First-principles data

At the MACE-MPA-0 (machine-learned potential) level, monoclinic Nb2 O10 Zr3 (C2/m) shows an E_f of -3.04 eV atom⁻¹.
According to revPBE+D3(BJ), SnSi3O8 (C2) (-3.6% biaxial strain in the (001) plane) has an electron effective mass m* of 0.77 m₀.
At the LDA level, WMo3N4 (P-3m1) (+2% uniaxial strain along [1-100]) shows an electronic density of states near the Fermi level (within about 0.2 eV) of 0.433 states/eV per atom, an elastic strain energy of 5.580 meV atom⁻¹ and an axial stress under uniaxial loading (tensile positive) of 9.874 GPa.
At the GGA-PBE level, α′-CoFe (ε_biax = +1% in the (001) plane) shows a volume per atom of 11.6 Å³ per atom. Experiment gives unstrained CoFe (Pm-3m) a volume of 11.66 Å³/atom (diffraction).
At the MACE-MPA-0 (machine-learned potential) level, trigonal Cs2 O4 Pb1 Si1 (P-3m1) shows a volume per atom of 17.7 Å³ per atom.
At the HSEsol level, trigonal Ga5 In3 Se5 Te3 (P3m1) (ε_biax = +3% in the (0001) plane) (remark: doubtful: the step to a band edge, which was taken from another method's bands, may not hold here) shows a calculated energy gap of 0.00 eV.
At the GGA-PBE level, tetragonal Cu2 Hg1 S4 Sn1 (I-4) shows a mass density of 5.424 g/cc, a mean NN distance of 2.372 Å, a unit-cell parameter a of 5.592 Å, a c of 11.25 Å and a minimum pair distance r_min around Hg sites of 2.591 Å. Experimentally, Cu2 Hg1 S4 Sn1 (tetragonal, I-42m) has a density of 5.56 g/cm³.
According to GGA-PBEsol, orthorhombic O2 Si1 (Pna2_1) (uniaxial strain ε = +3.6% along [001]) has an electron effective mass m* of 0.54 m₀. Experiment gives O2 Si1 (amorphous) an electron mass of 0.5 m_e (film, tunnelling effective mass, thermally grown thin oxide, Fowler-Nordheim tunnelling).